Simulation summary

## L10 CuAu
PET-OMat-S (machine-learned potential) results
V/N: 14.9 Å³ per atom
measured: volume = 14.39 Å³/atom (diffraction)

## cesium sodium chloride Cs$_{2}$NaCl$_{3}$ (space group P-3m1)
PET-MAD-S 1.6 (machine-learned potential) results
V/N: 34.4 Å³ per atom

## lutetium scandium oxide LuScO$_{3}$ (space group R3m), on the lattice of InScO3
mBJ results
m$_{h}$* (harmonic average over directions): 1.103 mₑ

## ZrSiC$_{2}$ (space group Cm)
DFT (PBE) results
ΔE$_{f}$: -0.21 eV/atom